DFT results

At the r²SCAN, static, by perturbation theory level, Li2B3N3I2 (space group P321) shows a powder-averaged static d of 3.08 pm/V and a largest static d for like polarisations of 4.46 pm/V.
At the DFT-PBEsol level, cubic lithium oxide (Li2O) (space group #225) shows an electronic permittivity of 2.94, a lowest optical vibration at Γ of 444 cm⁻¹, a highest vibration at Γ, with the longitudinal shift of 706 cm⁻¹ and a polar coupling factor 1/ε∞ − 1/ε0 of 0.205. Measurements on Li2O (Fm-3m) find an electronic permittivity of 2.68 (infrared reflectivity).
According to r²SCAN+rVV10, orthorhombic Tl2TeS3 (space group #62) (remark: without LO-TO splitting) has a top optical phonon of 370 cm-1. In the lab, it shows a highest zone-centre phonon of 342 cm⁻¹ (far-infrared spectroscopy).
At the r²SCAN+rVV10 level, matlockite-type BaHBr shows a density-of-states mass of the electrons of 0.53 mₑ, an electron mass in the lightest direction of 0.44 mₑ, an electron mass in the heaviest direction of 0.80 mₑ, an electrons' distance to the next band at their edge of 1.15 eV, a density-of-states mass of the holes of 1.40 mₑ and a hole mass in the lightest direction of 0.53 mₑ.
According to DFT (r2SCAN), rhombohedral lithium magnesium silicide (Li3MgSi2) (space group #160) has a volume of 17.2 Å³/atom.
According to DFT (r2SCAN), SrIF (space group Pnma) has a static permittivity of 7.9.
According to r²SCAN+rVV10, TlTe (space group Fm-3m) has a density of 8.69 g/cm³, a cohesive energy of 2.65 eV/atom and a states at Fermi level of 0.501 per eV per atom. In the lab, TlTe (tetragonal, I4/mcm) shows a density of 8.42 g/cm³.
At the r²SCAN+rVV10 level, BiTe2Br4 (space group P-1) shows a hole mass in the heaviest direction of 6.99 mₑ, a holes' distance to the next band at their edge of 0.18 eV, an electrons' least distance to the next band, among the states near their edge of 0.99 eV, a holes' least distance to the next band, among the states near their edge of 0.01 eV, a greatest mass of either carrier in any direction of 21.12 mₑ and a greater of the two carriers' density-of-states masses of 6.84 mₑ.
At the r²SCAN+rVV10 level, orthorhombic BaSi2Se5 (space group #62) shows a density of 4.63 g/cm³, an energy above competing phases of 41 meV/atom and a cohesive energy of 4.17 eV/atom.
According to r²SCAN with spin-orbit coupling, monoclinic SbSCl (space group #6) has a spin splitting at the valence edge in r2SCAN of 3 meV, a Rashba coefficient of the valence edge in r2SCAN of 0.06 eV Å, a share of the valence edge's spins on one axis in r2SCAN of 89 %, an overall share of the valence edge's spins on one axis in r2SCAN of 89 % and a spin splitting at the conduction edge in r2SCAN of 200 meV.
According to DFT-PBEsol, PrNi2As2 (space group P4/nmm) has a mean linear thermal expansion at 300 K in the full quasi-harmonic approximation by PBEsol of 13.2 10⁻⁶/K and a share of the positive part of the expansion at 300 K that modes with a negative Grüneisen parameter cancel, by PBEsol of 0.0 %.
According to G0W0 from r²SCAN (with r²SCAN's spin-orbit coupling added), MgAl2Se4 (space group Fd-3m) has a calculated least direct gap by G0W0 with spin-orbit coupling of 3.17 eV and a calculated excess of the least direct gap over the band gap by G0W0 with spin-orbit coupling of 0.02 eV.
At the linear response in PBEsol level, trigonal lithium palladium hydride (LiPd2H2) (space group #164) shows an electron-phonon coupling λ of 0.28.
According to Boltzmann equation in PET-MAD, on a structure that the potential relaxed and DFT didn't, tetragonal lithium bismuth fluoride (LiBiF4) (space group #88) (temperature: 300) has a mean lattice thermal conductivity at 300 K by the Boltzmann equation in a learned potential of 1.98 W/(m K), a lattice thermal conductivity in its best direction at 300 K by the Boltzmann equation in a learned potential of 2.14 W/(m K), a lattice thermal conductivity in its worst direction at 300 K by the Boltzmann equation in a learned potential of 1.90 W/(m K), a ratio of the best direction's lattice thermal conductivity to the worst's at 300 K by the Boltzmann equation in a learned potential of 1.13, a mean lattice thermal conductivity with one isotope of each element at 300 K by the Boltzmann equation in a learned potential of 1.98 W/(m K) and a mean width of the phonons, as a share of their frequency, at 300 K by the Boltzmann equation in a learned potential of 6.1 %.
At the DD-r²SCANH with spin-orbit coupling level, monoclinic Si2N2IBr (space group #7) shows an excess of the least direct gap over the band gap by DD-r2SCANH of 0.00 eV.
According to DFT (r2SCAN), tetragonal intermetallic Pd2CdZn (space group #139) has a volume of 15.5 Å³/atom.
According to DFT (r2SCAN), Li2Tl2In (space group I4/mmm) has a density of 8.02 g/cm³, an energy above competing phases of 46 meV/atom, a cohesive energy of 2.15 eV/atom and a states at Fermi level of 0.27 per eV per atom.
According to r²SCAN+rVV10, MgIn2S4 (space group Imma) has a hole mass in the heaviest direction of 1.64 mₑ, a holes' distance to the next band at their edge of 0.35 eV, an electrons' least distance to the next band, among the states near their edge of 0.39 eV, a holes' least distance to the next band, among the states near their edge of 0.00 eV and a mean mass of the heavier carrier of 1.35 mₑ.
At the DFT (r2SCAN) level, trigonal strontium magnesium nitride (SrMg2N2) (space group #164) shows a net moment of 0.00 μB/atom.
At the DFT (r2SCAN) level, tetragonal HfGeAs (space group #129) shows an energy of formation of -0.71 eV/atom.
According to DFT (r2SCAN), maslovite (BiPtTe) has a density of 11.62 g/cm³, an energy above competing phases of -7 meV/atom, a cohesive energy of 3.78 eV/atom and a states at Fermi level of 0.47 per eV per atom. In the lab, BiPtTe (maslovite, Pa-3) shows a density of 11.81 g/cm³.
According to hybrid DFT (HSE06), CuScS2 (space group P3m1) has a net moment of 0.00 μB/atom.
According to PBEsol, for the best-conducting or the mean polarisation, hexagonal scandium tantalum aluminum carbide (Sc2TaAlC2) (space group #194) (wavelength: 633, thickness: 10) (remark: above a zero of ε1 at 2.34 eV that is too damped to count) has an energy of the lowest plasmon for the best-conducting or the mean polarisation of 16.60 eV.
According to DFT (r2SCAN), tetragonal NaBF4 (space group #121) has a net moment of 0.00 μB/atom.